According to hybrid DFT (HSE06), magnesium gallate (MgGa$_{2}$O$_{4}$) (P2$_{1}$/c) has a computed band gap of 4.5 eV. According to DFT (r2SCAN), Li3CuFe2O6 (C2/m) has a computed band gap of 0.3 eV. At the hybrid DFT (HSE06) level, Y$_{16}$BC$_{7}$S$_{8}$ (P$\bar{1}$) shows a computed band gap of 0.1 eV. At the hybrid DFT (HSE06) level, Sn2Te3 (Pnma) shows a computed band gap of 0.0 eV. At the hybrid DFT (HSE06) level, Rb$_{2}$Zn$_{3}$S$_{4}$ (Ibam) shows a computed band gap of 3.8 eV. At the hybrid DFT (HSE06) level, K$_{3}$Tl(SeO$_{3}$)$_{2}$ (P$\bar{3}$) shows a computed band gap of 4.5 eV. At the r2SCANh level, LiCr(CO$_{3}$)$_{2}$ (R$\bar{3}$) shows a computed band gap of 4.3 eV. At the hybrid DFT (HSE06) level, BiAs$_{2}$S$_{4}$ (P1) shows a computed band gap of 1.8 eV. According to DFT (r2SCAN), NbCoRu (Imma) has a computed band gap of 0.0 eV. Measurements on BaLa2ZnO5 (I4/mcm) find an optical gap of 4.7 eV (roughly, from a Tauc plot for an indirect gap, at an unstated temperature, by diffuse reflectance, on a powder). According to hybrid DFT (HSE06), BaLa$_{2}$ZnO$_{5}$ (I4/mcm) has a computed band gap of 4.7 eV. At the hybrid DFT (HSE06) level, copper(I) hexafluoroantimonate (CuSbF$_{6}$) (Fm$\bar{3}$m) shows a computed band gap of 1.5 eV. At the GW (G₀W₀@r2SCAN) level, La3Al5O12 (Ia-3d) (start: r²SCAN) shows a computed band gap of 6.1 eV. At the hybrid DFT (HSE06) level, potassium sulfite (K$_{2}$SO$_{3}$) (P$\bar{3}$m1) shows a computed band gap of 6.4 eV. According to hybrid DFT (HSE06), Al$_{3}$O$_{3}$N (R$\bar{3}$m) has a computed band gap of 5.9 eV. According to hybrid DFT (HSE06), Cd$_{3}$ZnSe$_{4}$ (P$\bar{4}$3m) has a computed band gap of 1.7 eV. As measured, AlN (hexagonal) has a band gap of 6.2 eV (300 K, direct). At the hybrid DFT (HSE06) level, B1 aluminum nitride shows a computed band gap of 6.1 eV. According to hybrid DFT (HSE06), MgInGaTe$_{4}$ (I$\bar{4}$) has a computed band gap of 2.1 eV. According to hybrid DFT (HSE06), Ba$_{16}$Hf$_{3}$Ti$_{12}$GeO$_{48}$ (I4mm) has a computed band gap of 3.6 eV. At the hybrid DFT (HSE06) level, AgIr$_{2}$S$_{4}$ (Fd$\bar{3}$m) shows a computed band gap of 0.0 eV. Experimentally, Na4MgGe2Se6 (C2) has a band gap of 2.53 eV. At the hybrid DFT (HSE06) level, Na$_{4}$MgGe$_{2}$Se$_{6}$ (C2) shows a computed band gap of 2.8 eV. Experiment gives Y1.5In0.5O3 (alloy, Ia-3) a band gap of 4.7 eV (film, UV-vis transmission). According to hybrid DFT (HSE06), Y$_{3}$InO$_{6}$ (R$\bar{3}$) has a computed band gap of 5.2 eV. According to DD-RSH-CAM with spin-orbit coupling, Cu2Al2SeS3 (C2) has a computed band gap of 3.6 eV. In the lab, Ag5SbS4 (Cmc21) shows a band gap of 1.62 eV (stephanite, powder, diffuse reflectance spectroscopy). According to hybrid DFT (HSE06), stephanite (Ag$_{5}$SbS$_{4}$) has a computed band gap of 1.6 eV. At the hybrid DFT (HSE06) level, BaCaTi$_{2}$O$_{6}$ (I4mm) shows a computed band gap of 3.6 eV. According to DFT (r2SCAN), Cd$_{6}$MnO$_{8}$ (Fm$\bar{3}$m) has a computed band gap of 0.8 eV. At the r2SCANh level, Ba$_{8}$Ca$_{8}$La$_{8}$Bi$_{7}$AsO$_{48}$ (C2/m) shows a computed band gap of 3.7 eV. At the DD-r2SCANH with spin-orbit coupling level, gold(I) iodide (AuI) (P4$_{2}$/ncm) shows a computed band gap of 2.3 eV. At the r2SCAN+U+rVV10 level, NiGeO$_{3}$ (R$\bar{3}$) shows a computed band gap of 3.7 eV. At the hybrid DFT (HSE06) level, BaTiTeO6 (P-31c) shows a computed band gap of 4.3 eV. At the DFT (r2SCAN) level, HfAu$_{3}$ (Pmmn) shows a computed band gap of 0.0 eV. At the DFT (r2SCAN) level, Mg$_{2}$WPt$_{9}$ (P4/mmm) shows a computed band gap of 0.0 eV. According to DFT (r2SCAN), Zr5Ru19P12 (P-62m) has a computed band gap of 0.0 eV.